In experiments on Fe0.25Pt0.75 (alloy, Fm-3m), the saturation moment per atom is 0.94 μB (4.2 K, magnetization). According to DFT-LDA, L12 FePt3 (Pm-3m, cubic) (remark: in its own antiferromagnetic order) has a total magnetic moment per atom of 0.00 μB/atom. At the r2SCAN0 level, Eu3In2P4 (Pnnm) shows a total magnetic moment per atom of 2.33 μB/atom. Measurements on FeF2 (amorphous) find a saturation moment per atom of 1.3 μB (film, approximate; saturated at high field, below 21 K, magnetization). At the B3LYP level, rutile FeF2 (P42/mnm) (remark: in its own antiferromagnetic order) shows a total magnetic moment per atom of 0.00 μB/atom. According to r2SCAN+D3, wolframite-type MnMoO4 (P2/c) (remark: D3 may have made this false; in its own antiferromagnetic order) has a total magnetic moment per atom of 0.00 μB/atom. At the BEEF-vdW level, Pb2MnO4 (P-421c, tetragonal) (remark: in its own antiferromagnetic order) shows a total magnetic moment per atom of 0.00 μB/atom. According to BLYP, YbPO4 (I41/amd) has a total magnetic moment per atom of 0.17 μB/atom. According to PBE+D3, monoclinic CuO has a total magnetic moment per atom of 0.00 μB/atom. In the lab, Co2TiSn (Fm-3m) shows a saturation moment per atom of 0.49 μB. At the r2SCAN+D3 level, L21 Co2TiSn shows a total magnetic moment per atom of 0.50 μB/atom. At the BLYP level, MnPd (Pm-3m, cubic) (remark: in its own antiferromagnetic order) shows a total magnetic moment per atom of 0.00 μB/atom. According to DFT-LDA, mullite-type BiMn2O5 (remark: in its own antiferromagnetic order) has a total magnetic moment per atom of 0.00 μB/atom. As measured, EuMg2Sb2 (P-3m1) has a saturation moment per atom of 1.4 μB (trigonal CaAl2Si2-type, single crystal, in a saturating field, 1.8 K, isothermal magnetization up to 5.5 T). At the DFT-LDA level, EuMg2Sb2 (P-3m1, trigonal) shows a total magnetic moment per atom of 1.40 μB/atom. At the RPBE level, C15 TaCo2 shows a total magnetic moment per atom of 0.25 μB/atom. Experiment gives Fe3P (I-4) a net moment of 1.38 μB/atom (extrapolated to 0 K, from the saturation magnetisation, on bulk and powder samples). At the HSE06+D3 level, schreibersite (Fe3P) shows a total magnetic moment per atom of 2.01 μB/atom. At the vdW-DF-cx level, ScCo2 (Fd-3m) shows a total magnetic moment per atom of 0.53 μB/atom. Experimentally, ZnCr2S4 (Fd-3m) has a saturation moment per atom of 0.8571 μB (single crystal, in a saturating field, 1.5 K, pulsed-field magnetisation). At the B3LYP level, spinel ZnCr2S4 shows a total magnetic moment per atom of 0.86 μB/atom. Experimentally, Mn2VAl (Fm-3m) has a saturation moment per atom of 0.455 μB (L2_1). At the HSE06+D3 level, full-Heusler Mn2VAl shows a total magnetic moment per atom of 1.17 μB/atom. According to r2SCAN+D3, Co2Al5 (P63/mmc, hexagonal) has a total magnetic moment per atom of 0.00 μB/atom. At the GGA-PBE level, T′-Nd2CuO4 (remark: 4f moments left out) shows a total magnetic moment per atom of 0.00 μB/atom. According to MS2, hexagonal Laves phase TaFe2 has a total magnetic moment per atom of 0.90 μB/atom. Experimentally, EuIrGe3 (I4mm) has a saturation moment per atom of 1.4 μB (single crystal, in a saturating field, high-field magnetization). According to optB86b-vdW, EuIrGe3 (I4mm, tetragonal) (remark: in its own antiferromagnetic order) has a total magnetic moment per atom of 0.00 μB/atom. When BaRuO3 (3C cubic perovskite, Pm-3m) is measured, the saturation moment per atom is 0.16 μB. According to revTPSS, 9R-BaRuO3 (R-3m, rhombohedral) has a total magnetic moment per atom of 0.00 μB/atom. According to B3LYP, pyrite-type NiSe2 (Pa-3, cubic) (remark: in its own antiferromagnetic order) has a total magnetic moment per atom of 0.00 μB/atom. According to r2SCAN0, Nb has a total magnetic moment per atom of 0.00 μB/atom. According to r2SCAN0, Td-WTe2 has a total magnetic moment per atom of 0.00 μB/atom. According to r2SCAN+rVV10, beta-pyrochlore RbOs2O6 (remark: in its own antiferromagnetic order) has a total magnetic moment per atom of 0.00 μB/atom. According to revPBE, Heusler Ni2VGa has a total magnetic moment per atom of 0.00 μB/atom. According to MS2, NaYbP2S6 (P-1, triclinic) (remark: in its own antiferromagnetic order) has a total magnetic moment per atom of 0.00 μB/atom.